DFT results

GGA-PBEsol run on AlLaNi₄ (P-6m2), Sn-on-Al substitution, substituted fraction x = 1/6 finished: mean density of states in a window of roughly ±0.4 eV centred on E_F = 0.665 states/eV per atom
r2SCAN meta-GGA run on FeCo2Ni (P3m1) finished: mean density of states in a window of roughly ±0.4 eV centred on E_F = 0.707 states/eV per atom, spin polarization near E_F = -60.13 %, maximum spin magnetic moment on a single atom = 2.809 μB
GGA-PBE run on Cd₂Co₃N₂Ni₃ (Pmmm), O-on-N substitution (next to 4 Co and 2 Ni), 25% O doping finished: mean density of states in a window of roughly ±0.4 eV centred on E_F = 0.823 states/eV per atom, spin polarization near E_F = -47.90 %, M_tot per cell = 7.157 μB, maximum spin magnetic moment on a single atom = 1.111 μB
r2SCAN meta-GGA run on ScTe (scandium monotelluride) (P6₃/mmc), neutral native Sc interstitial, cell size N_atoms = 32 finished: mean density of states in a window of roughly ±0.4 eV centred on E_F = 0.711 states/eV per atom
vdW-DF-C09 run on delta-molybdenum mononitride (P6₃mc) finished: mean density of states in a window of roughly ±0.4 eV centred on E_F = 0.405 states/eV per atom
r2SCAN meta-GGA run on LiPtSc₂ (Fm-3m), Ti-on-Sc substitution, substituted fraction x = 1/16 finished: mean density of states in a window of roughly ±0.4 eV centred on E_F = 0.598 states/eV per atom
LAK run on ScCu2N2I (P-6m2), neutral Cu vacancy, 24-atom cell finished: mean density of states in a window of roughly ±0.4 eV centred on E_F = 0.704 states/eV per atom
DFT-LDA run on Nb₂S₅Se₃W₂ (P3m1), neutral antisite Nb on the W sublattice (next to 3 S and 3 Se), cell size N_atoms = 48 (remark: doubtful) finished: mean density of states in a window of roughly ±0.4 eV centred on E_F = 0.449 states/eV per atom
DFT-LDA run on In₂MnO₆Ti (P-6m2) (remark: doubtful) finished: mean density of states in a window of roughly ±0.4 eV centred on E_F = 0.334 states/eV per atom, spin polarization near E_F = -15.81 %
r2SCAN meta-GGA run on Ba₃O₉TaTi₂ (Cmmm) finished: mean density of states in a window of roughly ±0.4 eV centred on E_F = 0.195 states/eV per atom
r²SCAN+D3(BJ) run on Nb (niobium) (I4/mmm), neutral vacancy, biaxially strained by +1.5% in the (001) plane, cell of 32 atoms (remark: doubtful) finished: mean density of states in a window of roughly ±0.4 eV centred on E_F = 1.176 states/eV per atom
DFT-LDA run on bcc iron (Im-3m) finished: mean density of states in a window of roughly ±0.4 eV centred on E_F = 1.000 states/eV per atom, spin polarization near E_F = 28.45 %, maximum spin magnetic moment on a single atom = 2.132 μB; vs measured: ordered moment = 2.2 μB (for Fe, neutron scattering)
GGA-PBE run on CuOsZr₂ (P4/mmm), neutral Cu vacancy defect, cell size N_atoms = 32 finished: mean density of states in a window of roughly ±0.4 eV centred on E_F = 0.767 states/eV per atom
r2SCAN meta-GGA run on MgNi₄S₈ (R-3m), neutral S vacancy defect (3-fold site), cell size N_atoms = 26 (remark: doubtful) finished: mean density of states in a window of roughly ±0.4 eV centred on E_F = 0.547 states/eV per atom
r2SCAN meta-GGA run on AgAu₂Sn (Fm-3m) finished: mean density of states in a window of roughly ±0.4 eV centred on E_F = 0.238 states/eV per atom
GGA-PBE run on Au₂PdPt (P2/m), neutral antisite Pt on the Au sublattice (next to 6 Au, 4 Pd and 2 Pt), cell size N_atoms = 32 (remark: doubtful) finished: mean density of states in a window of roughly ±0.4 eV centred on E_F = 0.756 states/eV per atom
GGA-PBE run on ScNbC2 (R-3m), neutral Sc vacancy, under +1% of biaxial strain in the (0001) plane ({111} on the underlying cubic axes), 28-atom cell finished: mean density of states in a window of roughly ±0.4 eV centred on E_F = 0.323 states/eV per atom
vdW-DF-cx run on spinel Cu₂GeO₄ finished: mean density of states in a window of roughly ±0.4 eV centred on E_F = 0.589 states/eV per atom
GGA-PBEsol run on HfN₃TiZr (P3m1), P-on-N substitution (next to 3 Hf and 3 Zr), 16.7% P doping finished: mean density of states in a window of roughly ±0.4 eV centred on E_F = 0.349 states/eV per atom
rVV10 run on NbS₂Se₂W (Pm), P-on-S substitution (site 1 of 4), 25% P doping (remark: doubtful: the cells may differ in a second way, such as a distortion that only some of them made, so their differences needn't come from the stated change) finished: mean density of states in a window of roughly ±0.4 eV centred on E_F = 0.525 states/eV per atom
r²SCAN+D3(BJ) run on B4N2AsP (P1) finished: mean density of states in a window of roughly ±0.4 eV centred on E_F = 0.111 states/eV per atom, B₂NP–B₂NAs mixing energy (Cm endmembers as reference) = 6.357 meV atom⁻¹
DFT-LDA run on Mo₂NbS₈W (Pmm2), neutral Mo vacancy defect (site 1 of 2), cell size N_atoms = 24 (remark: doubtful: the cell, or its vacuum, may be too small for this result) finished: mean density of states in a window of roughly ±0.4 eV centred on E_F = 0.185 states/eV per atom
r2SCAN meta-GGA run on CoNi₃Si₈ (P4/mmm), neutral Co vacancy defect, cell size N_atoms = 48 finished: mean density of states in a window of roughly ±0.4 eV centred on E_F = 0.222 states/eV per atom
r2SCAN meta-GGA run on CHf₃N₂ (P-3m1), Pb-on-Hf substitution (site 2 of 3), 16.7% Pb doping finished: mean density of states in a window of roughly ±0.4 eV centred on E_F = 0.177 states/eV per atom
RPBE run on Al₃Cu₂ (P-3m1), neutral C in an interstitial position, cell size N_atoms = 30 finished: mean density of states in a window of roughly ±0.4 eV centred on E_F = 0.288 states/eV per atom
revPBE run on NiAs-type zirconium monotelluride (P6₃/mmc), Hf-on-Zr substitution, substituted fraction x = 1/18 finished: mean density of states in a window of roughly ±0.4 eV centred on E_F = 0.414 states/eV per atom
DFT-LDA run on Ti8CN3 (Cmmm) finished: mean density of states in a window of roughly ±0.4 eV centred on E_F = 0.540 states/eV per atom
GGA-PBEsol run on HfTaCN (R3m) finished: mean density of states in a window of roughly ±0.4 eV centred on E_F = 0.286 states/eV per atom
GGA-PBEsol run on CrMn₂Te₃ (P-1), In-on-Cr substitution, substituted fraction x = 1/4 finished: mean density of states in a window of roughly ±0.4 eV centred on E_F = 0.582 states/eV per atom, spin polarization near E_F = -31.97 %, M_tot per cell = 6.657 μB, maximum spin magnetic moment on a single atom = 3.865 μB
GGA-PBEsol run on Sc₂Si₃Y₂ (P-6m2), Ge-on-Si substitution (8-fold site), substituted fraction x = 1/12 finished: mean density of states in a window of roughly ±0.4 eV centred on E_F = 0.563 states/eV per atom
GGA-PBEsol run on CGe₇ (P3m1), P-on-Ge substitution (site 5 of 7), substituted fraction x = 1/28 finished: mean density of states in a window of roughly ±0.4 eV centred on E_F = 0.162 states/eV per atom
GGA-PBE run on Ga₂Sc (Fd-3m) finished: mean density of states in a window of roughly ±0.4 eV centred on E_F = 0.459 states/eV per atom